Simulation summary

At the PBEsol level, ordered Ga0.2Al0.8N in No. 87 (pressure: 8 GPa) (remark: without LO-TO splitting) shows an ω_max(Γ) of 715 1/cm.
At the WC level, LiTiNO in P-6m2 (remark: doubtful) shows an electron band mass of 0.72 m0.
According to MGGAC, Cs3RbAuI2Cl in No. 6 has a computed band gap Eg of 3.56 eV.
According to optB88-vdW, Pd3Au in No. 139 has a formation energy of -0.05 eV/atom.
At the r2SCAN+D3(BJ) level, HfPtSe2Te2 in No. 8 shows a mean atomic volume of 25.9 Å³/atom.
According to PBEsol, VFeCoGa in No. 216 (+1.6% equibiaxial strain in (001)) (remark: without LO-TO splitting) has an ω_max(Γ) of 259 1/cm.
At the HISS level, CaPtGeSi2 in No. 107 shows a computed band gap Eg of 0.00 eV.
According to Stillinger-Weber (force field), ordered Zn0.5Hg0.5Se in No. 115 has a formation energy referenced to the F-43m phases of ZnSe and HgSe of 13.43 meV per atom.
At the rSCAN level, IrCu2 in No. 164 shows an electronic density of states near the Fermi level (within about 0.2 eV) of 0.682 states/eV per atom and an average Fermi velocity of 4.313 10⁵ m/s.
At the PBEsol level, MgS in F-43m shows an ω_max(Γ) of the simulation cell of 339.5 1/cm.
According to HSE06, AgCuMgSnTe4 in No. 82 (-2% [001] uniaxial strain) has a computed band gap Eg of 0.91 eV.
According to optB88-vdW, AgInTeSe in No. 1 has a computed band gap Eg of 0.00 eV.
At the HSE06 level, Mn2Fe in No. 15 shows a lowest zone-center optical phonon frequency (negative if imaginary) of 62.58 1/cm.
At the HISS level, In4N2PAs in R3m shows an electronic density of states near the Fermi level (within about 0.2 eV) of 0.068 states/eV per atom.
According to optB88-vdW, NbRu2Ge in Fm-3m has an electronic density of states near the Fermi level (within about 0.2 eV) of 1.535 states/eV per atom and an average Fermi velocity of 1.776 10⁵ m/s.
At the optB86b-vdW level, Zr6Ti4MgAg in No. 139 (remark: doubtful: it includes the strain energy of another functional's geometry) shows a formation energy of 0.00 eV/atom.
According to PBEsol, YAgSe2 in P-3m1 (remark: doubtful) has an average ε∞ of 11.44, an average lattice thermal conductivity at 300 K of 1.028 W m-1 K-1, a lattice thermal conductivity perpendicular to the c axis at 300 K of 1.127 W m-1 K-1, a c-axis phonon thermal conductivity κph at T = 300 K of 0.830 W m-1 K-1, an average κL at 300 K (isotopically pure) of 1.031 W m-1 K-1 and a long-wavelength index of refraction (isotropic average) of 3.383.
According to GFN1-xTB (tight binding), Be3MgSeTe3 in No. 160 (-1.6% [0001] uniaxial strain) has a lowest zone-center optical phonon frequency (negative if imaginary) of 48.74 1/cm.
At the LDA level, RbHgBiBr6 in No. 149 (remark: doubtful) shows a reciprocal of the direction-averaged inverse hole effective mass of 3.281 m0.
At the r2SCAN+D4 level, CuSeO3 in No. 2 (pressure: 2 GPa) (remark: not the ground state) shows a magnetic moment of 0.20 Bohr magnetons per atom. As measured, CuSeO3 (Pnma) at ambient pressure has a saturation moment per atom of 0.14 μB (powder, magnetometry).
According to WC, Na3AuSe2 in No. 167 (remark: doubtful: it includes the strain energy of another functional's geometry) has a formation energy of -0.85 eV/atom.
According to HSE06+D3(BJ), ordered W0.25Mo0.75Se2 in No. 187 ([11-20] axis strained by +1.5%, remaining dimensions unchanged) has a computed smallest valence-to-conduction band gap at the same k-point of 1.801 eV, a total energy per atom referenced to zero strain of 2.864 meV per atom and a tension-positive uniaxial stress of 3.170 GPa.
According to PET-MAD-S 1.6 (machine-learned potential), B4PAsSb2 in No. 25 has a GH of 105.9 GPa, a VRH-averaged elastic modulus E of 248.7 GPa, a Poisson's ratio from the Hill-averaged bulk and shear moduli of 0.174, a calculated Vickers hardness (empirical relation) of 15.99 GPa, a longitudinal sound speed in the polycrystalline material of 7.076 km/s and a polycrystalline transverse sound velocity of 4.445 km/s.
At the PBEsol level, chalcopyrite CdGeP2 ((001) plane strained biaxially by +1%, remaining dimensions unchanged) shows a lowest zone-center optical phonon frequency (negative if imaginary) of 61.88 1/cm.